Calculated properties

Calculations on ZnIn<sub>2</sub>GeN<sub>4</sub> (Pc) with r2SCAN yield a cell volume per atom of 13.3 Å3/atom. Calculations on Li<sub>3</sub>Ta<sub>8</sub>Ir<sub>8</sub>Al<sub>3</sub>Sn<sub>5</sub> (Pmm2) with r2SCAN yield a cell volume per atom of 17.4 Å3/atom. With r2SCAN, we obtain for MgHf<sub>3</sub>Zn<sub>2</sub>Al<sub>18</sub> (Pmm2) a cell volume per atom of 16.5 Å3/atom. Calculations on AgPt<sub>2</sub>Se<sub>3</sub> (P-3m1) with r2SCAN+rVV10 yield a cell volume per atom of 20.3 Å3/atom. Calculations on β-Zn(OH)Cl with r2SCAN yield a cell volume per atom of 13.6 Å3/atom. Calculations on CsPdSe (P2<sub>1</sub>/c) with r2SCANh yield a cell volume per atom of 31.3 Å3/atom. With r2SCAN+rVV10, we obtain for KTaAs<sub>2</sub> (P-4m2) a cell volume per atom of 31.9 Å3/atom. Calculations on Os<sub>3</sub>Ge<sub>4</sub>As<sub>3</sub> (Im-3m) with r2SCAN yield a cell volume per atom of 16.5 Å3/atom. With r2SCAN, we obtain for Ga<sub>2</sub>Al<sub>2</sub>Ge<sub>4</sub>TeSe<sub>3</sub> (R3m) a cell volume per atom of 25.9 Å3/atom. With r2SCAN+U+rVV10, we obtain for Li<sub>4</sub>Cr<sub>5</sub>F<sub>30</sub> (P-1) a cell volume per atom of 11.2 Å3/atom. With r2SCAN+rVV10, we obtain for BaBe2N2 (I4/mcm) a cell volume per atom of 13.3 Å3/atom. With HSEsol, we obtain for MgCdSn<sub>2</sub>P<sub>4</sub> (I-4) a cell volume per atom of 24.6 Å3/atom. With r2SCAN+rVV10, we obtain for SiAs<sub>2</sub>Te<sub>4</sub> (R-3m) a cell volume per atom of 26.9 Å3/atom. With r2SCAN, we obtain for Hf<sub>2</sub>PdPtAlSb (R3m) a cell volume per atom of 20.3 Å3/atom. Calculations on huttonite (ThSiO<sub>4</sub>) with r2SCAN yield a cell volume per atom of 12.4 Å3/atom. Measurements on it find a volume of 12.38 Å³/atom (diffraction). Calculations on Li2W5S12 (P2) with r2SCAN+rVV10 yield a cell volume per atom of 21.9 Å3/atom.